Computed values

V4SbSe8 (001) surface (space group F-43m), 15.3 Å film by r²SCAN → magnetic moment 0.58 Bohr magnetons per atom
Fe10B4GaGe (space group I422) by GGA-PBEsol → magnetic moment 1.09 Bohr magnetons per atom
CrPdAs (001) surface (space group Pnma), 7.5 Å film by r²SCAN → magnetic moment 1.11 Bohr magnetons per atom
La4N2O, slab model of the (11-20) surface, about 9 Å thick (on the ordered crystal's own axes), with Gd for the outermost La by HSEsol → magnetic moment 1.67 Bohr magnetons per atom
Ti2Pd2Sn (0001) surface (space group R-3m), 14.2 Å film by WC → magnetic moment 0.17 Bohr magnetons per atom
Mn4VFeGe2N2 (space group I422) by BEEF-vdW (remark: doubtful) → magnetic moment 0.91 Bohr magnetons per atom
CoTeBr (space group Pmmn) by LDA → magnetic moment 0.00 Bohr magnetons per atom
HfTa3Mn2Au18 (space group I4mm) by r²SCAN (remark: doubtful) → magnetic moment 0.47 Bohr magnetons per atom
CoCu (space group R-3m), (10-11) surface, 8.5 Å film by HSE (remark: doubtful: the cells may be in different spin or electronic states, so their differences needn't come from the stated change) → magnetic moment 0.97 Bohr magnetons per atom
Mn2Pd3 (101) surface (space group I4/mmm), 9.0 Å film by r2SCAN+rVV10 (remark: not the ground state) → magnetic moment 1.91 Bohr magnetons per atom
Ti2MoCo (space group P4/mmm) by LDA → magnetic moment 0.00 Bohr magnetons per atom
Ti2Co (space group I4/mmm), (110) surface, 10.4 Å film by GGA-PBEsol → magnetic moment 0.02 Bohr magnetons per atom
MnPtSeS3 (space group Pm) by r2SCAN+rVV10 (remark: not the ground state) → magnetic moment 0.50 Bohr magnetons per atom
Sr2MnO3F (100) surface (space group P4/nmm), 7.6 Å film by HSE (remark: not the ground state) → magnetic moment 0.57 Bohr magnetons per atom
CoPdNi4 (space group C2/m) by BEEF-vdW → magnetic moment 0.76 Bohr magnetons per atom
Ni6Ag2Co3CuSn4 (space group Cm) by r²SCAN → magnetic moment 0.34 Bohr magnetons per atom
LaCoPoO6 (11-20) surface (space group P312), 5.2 Å film by PBEsol+SOC → magnetic moment 0.22 Bohr magnetons per atom
UCuGa (space group P6_3/mmc) by r²SCAN → magnetic moment 0.96 Bohr magnetons per atom
Co4NiCu2 (space group R-3m), (11-20) surface, 4.9 Å film by GGA-PBEsol → magnetic moment 1.03 Bohr magnetons per atom
MnFe2Al3, slab model of the (101) surface, about 8 Å thick ({310} on the underlying cubic axes), with Cd for the outermost Al by AM05 → magnetic moment 0.92 Bohr magnetons per atom
beta-Ni2P2O7 (110) surface, 14.9 Å film by GGA-PBEsol (remark: not the ground state) → magnetic moment 0.36 Bohr magnetons per atom
ordered CoNiGe0.5Si1.5 (110) surface (space group Fmm2), 4.4 Å film by LDA → magnetic moment 0.00 Bohr magnetons per atom
Sc3MnAl3Si2 (10-10) surface (space group P-62m), 17.1 Å film by HSE (remark: not the ground state) → magnetic moment 0.32 Bohr magnetons per atom
EuGa2Al2 (space group I4/mmm) by GGA-PBEsol → magnetic moment 1.40 Bohr magnetons per atom [experimental value: saturation moment per atom = 1.4 μB (tetragonal ordered BaAl4-type, Al on 4d and Ga on 4e, single crystal, 1.8 K, magnetisation isotherms up to 7 T)]